Mo (Im$\bar{3}$m, #229), (2 1 1) face; r2SCAN meta-GGA; specific surface energy: 3.13 J/m2 [measured: Mo (Im-3m): mean surface energy 1.96 J/m² (solid at melting point)]
orthorhombic SiAs2 (Pbam); r2SCAN+rVV10; heat of formation: -0.10 eV per atom [measured: formation enthalpy -11.1 kJ/mol (298 K, direct synthesis drop calorimetry)]
Sc$_4$GeAs$_3$ (Cmmm, #65); r2SCAN meta-GGA; heat of formation: -1.35 eV per atom
c-Zr$_3$N$_4$ (I$\bar{4}$3d, #220), (4 1 1) face; r2SCAN meta-GGA (remark: may be polar); specific surface energy: 2.24 J/m2
ordered MgSn$_{0.5}$Si$_{0.5}$N$_2$ (I$\bar{4}$2m, #121); r2SCAN meta-GGA; calculated density: 4.33 g/cm³; signed distance to the hull of all other phases (positive above): 74 meV/atom; atomization energy per atom: 4.67 eV per atom
GdNi$_2$O$_5$ (Pbam, #55); r2SCAN+U (remark: the magnetic order is undecided); magnetization M: 0.00 μ_B/atom
In$_5$Pb$_2$Te$_2$ (P4/nmm, #129), (1 1 0) face; r2SCAN+rVV10; specific surface energy: 0.43 J/m2
CsIn2SbAs (I4mm), (001) surface; r2SCAN meta-GGA; specific surface energy: 0.18 J/m2
In2BiP (I-42d); r2SCAN+rVV10; heat of formation: -0.16 eV per atom
LaB3O6 (P63), (10-10) surface; r2SCAN meta-GGA; ionization potential (IP): 7.15 eV
PdCu$_3$ (I4/mmm, #139), spin-orbit: if heavy; phonons alone in r2SCAN, at 300 K; resistivity due to electron-phonon scattering at 300 K: 3.61 μΩ-cm; electron mean free path λ at 300 K (r2SCAN, with any SOC correction): 35.9 nm
Na$_2$AlNbO$_5$ (Cc, #9); HSE06 hybrid DFT; theoretical direct band gap: 4.28 eV